GaIn<sub>2</sub>N<sub>4</sub>Sc (Cmmm, orthorhombic) by revPBE0 => theoretical minimum direct band gap 2.589 eV
chalcopyrite copper aluminum selenide (I-42d, tetragonal), (100) plane strained biaxially by -1% by ωB97X => theoretical minimum direct band gap 6.824 eV; vs expt.: unstrained CuAlSe2 (I-42d): band gap 2.5 eV (optical absorption and thermoreflectance)
Al<sub>2</sub>AsIn<sub>2</sub>PSb<sub>2</sub> (Fmm2, orthorhombic), uniaxial [100] strain of -2% by HSEsol => theoretical minimum direct band gap 0.758 eV, ΔE vs. the undeformed cell 3.157 meV/atom, uniaxial stress (+ tensile, − compressive) -1.873 GPa
Li6PO5Br (F-43m) by BLYP => theoretical minimum direct band gap 5.597 eV
ordered Ge<sub>0.2</sub>Si<sub>0.8</sub> (I-4m2, tetragonal), under 0.5 GPa by evGW@r²SCAN => theoretical minimum direct band gap 1.139 eV
CdSeTeZn (Pmm2, orthorhombic), under biaxial strain of +3% in the (001) plane, other dimensions fixed by Hartree-Fock => theoretical minimum direct band gap 7.136 eV
BeHg7SSe7 (P3m1) by B3PW91 => theoretical minimum direct band gap 0.367 eV
8H-carborundum (P6<sub>3</sub>mc, hexagonal), (0001) plane strained biaxially by -0.5% by HSE12s => theoretical minimum direct band gap 3.912 eV; vs expt.: unstrained SiC (cubic, F-43m): smallest direct gap 6.0 eV (300 K)